Simulation summary

Calculations on CsKAs₂O₄ [C2] with SevenNet-0 (machine-learned potential) yield a formation energy from the elements of -1.50 eV atom⁻¹.
Calculations on Hf₂CCd [R3m] with LDA yield a DOS within ~0.2 eV of EF of 0.563 states/eV per atom and an average Fermi velocity of 3.400 10⁵ m/s.
With PBEsol, we obtain for YInSi₂O₇ [C2] a polycrystalline transverse sound velocity of 3.604 km/s and an elastic Debye temperature θD of 518.8 K.
Calculations on Pb₄ZnS₃Se₂ [I4mm] with r2SCAN yield a me* of 0.24 m₀.
With r2SCANh, we obtain for Ga₃AlBP₅ [R3m] (-2.25% strain applied along the [11-20] axis) a calculated minimum direct band gap of 1.502 eV, an energy relative to the unstrained structure of 4.675 meV per atom and a uniaxial tensile stress (negative in compression) of -3.632 GPa.
Calculations on Ag₂In [C2/c] with SOGGA11 yield a DOS within ~0.2 eV of EF of 0.320 states/eV per atom.
Calculations on Ti3Nb3Ir2 [R32] with r2SCAN+rVV10 (remark: doubtful: it includes the strain energy of another functional's geometry) yield a formation energy from the elements of -0.60 eV atom⁻¹.
With LDA, we obtain for 1T-TaS₂ [P-3m1] a frequency of the lowest Γ-point optical mode (negative values denote imaginary frequencies) of 232.3 1/cm.
Calculations on antiperovskite Mn₄N [Pm-3m] with r2SCAN yield a net spin moment of 2.81 μB per atom. As measured, it has a saturation moment per atom of 0.2 μB (0 K).
With optB88-vdW, we obtain for CaLaAu₄ [Imm2] a DOS within ~0.2 eV of EF of 0.570 states/eV per atom.
Calculations on ε-In₂S₃ (biaxial ε∥ = -0.5%, (10-10) plane) with r2SCAN yield a calculated energy gap of 1.04 eV. Experiment gives unstrained In2S3 (β, I41/amd) a band gap of 2.0 eV (direct).
Calculations on NbPt₃ [P4/mmm] with PET-MAD-S 1.6 (machine-learned potential) yield a volume per atom of 15.9 A^3/atom. When NbPt3 (P21/m) is measured, the volume is 15.35 Å³/atom (diffraction).
With r2SCAN+D3(BJ), we obtain for GeS₂ [P4₂/nmc] (shear strain of +2.4% between the [100] and [001] directions) a mean NN distance of 2.232 Å, a shortest center-to-vertex distance in the S coordination polyhedron of 2.232 Å and a longest S–X distance (X = first-shell neighbor) of 2.234 Å.
With r2SCAN, we obtain for In2B2N3As [Pmm2] a volume per atom of 13.6 A^3/atom.
With MACE-MPA-0 (machine-learned potential), we obtain for Sc₂PdCu [P4/mmm] a bulk modulus of 88 GPa.
With r2SCAN, we obtain for TiNbTa₄ [F-43m] (in the TiNbCr₄ lattice) (remark: without LO-TO splitting) an ω_max(Γ) of 435 1/cm.
Calculations on Zr₅TaIr₂ [P-4m2] with AM05 yield a DOS within ~0.2 eV of EF of 1.121 states/eV per atom.
Calculations on Au₄Pd₃ [I4/mmm] with r2SCAN yield a frequency of the lowest Γ-point optical mode (negative values denote imaginary frequencies) of 38.86 1/cm.
With r2SCAN, we obtain for In₂CO [P-4m2] (remark: doubtful: two programs disagree under PBEsol) a direction-averaged lattice contribution to the thermal conductivity at 300 K of 40.38 W/(m·K), a κph ∥ c at 300 K of 30.85 W/(m·K) and an average lattice thermal conductivity of the isotopically pure crystal at 300 K of 40.70 W/(m·K).
With PBEsol+D3(BJ), we obtain for delafossite AgInO₂ (biaxial ε∥ = +0.8%, (11-20) plane) an energy relative to the unstrained structure of 1.509 meV per atom and a direction-averaged in-plane stress σip (positive for tension) of 2.046 GPa.
With ωB97X, we obtain for Y₂O₂Se [P-3m1] (-1% strain applied along the [11-20] axis) a calculated energy gap of 7.78 eV.
Calculations on Nb₅Mo₃ [P4/mmm] with r2SCAN yield a unit cell dimension a of 3.232 Å, a unit-cell edge length c of 13.01 Å, a D_calc of 9.193 g cm⁻³, a mean NN distance of 2.773 Å, a shortest center-to-vertex distance in the Mo coordination polyhedron of 2.762 Å and a longest Mo–X distance (X = first-shell neighbor) of 2.803 Å.
Calculations on BiGaO3 [Cm] (+1% biaxial strain in the (001) plane) with PBEsol yield an energy relative to the unstrained structure of 1.640 meV per atom and a direction-averaged in-plane stress σip (positive for tension) of 2.125 GPa.
With r2SCAN, we obtain for LiMgP [P6₃mc] a volume per atom of 17.9 A^3/atom.
With r2SCAN, we obtain for NiF₃ [Pm-3m] a D_calc of 3.802 g cm⁻³, a mean NN distance of 1.848 Å, a unit cell dimension a of 3.697 Å and a mean distance between the nickel site and the 6 closest atoms of 1.848 Å.
With r2SCAN, we obtain for Pt₇Sb [Fm-3m] (remark: without LO-TO splitting) an ω_max(Γ) of 182 1/cm.
Calculations on HgF₂ [Fm-3m] with LDA yield a bulk modulus of 120 GPa. In experiments on HgF2 (Fm-3m), the bulk modulus is 94.4 GPa (powder, high-pressure X-ray diffraction).
Calculations on LaY₂NC₂ [P-3m1] with PBEsol yield a frequency of the lowest Γ-point optical mode (negative values denote imaginary frequencies) of 106.8 1/cm.
With PBEsol, we obtain for Mg₂HgZnSe₄ [R3m] a formation energy from the elements of -0.80 eV atom⁻¹.
With r2SCAN+D3(BJ)-ATM, we obtain for InS [R-3m] (shear strain of +4.5% between the [11-20] and [0001] directions) a calculated minimum direct band gap of 1.168 eV. In experiments on unstrained InS (β, orthorhombic), the smallest direct gap is 2.58 eV.
Calculations on Sc₂IrSn [P4/mmm] with SevenNet-0 (machine-learned potential) yield a formation energy from the elements of -0.85 eV atom⁻¹.
With SOGGA, we obtain for LaGa3 [Pmmn] a volume per atom of 20.5 A^3/atom.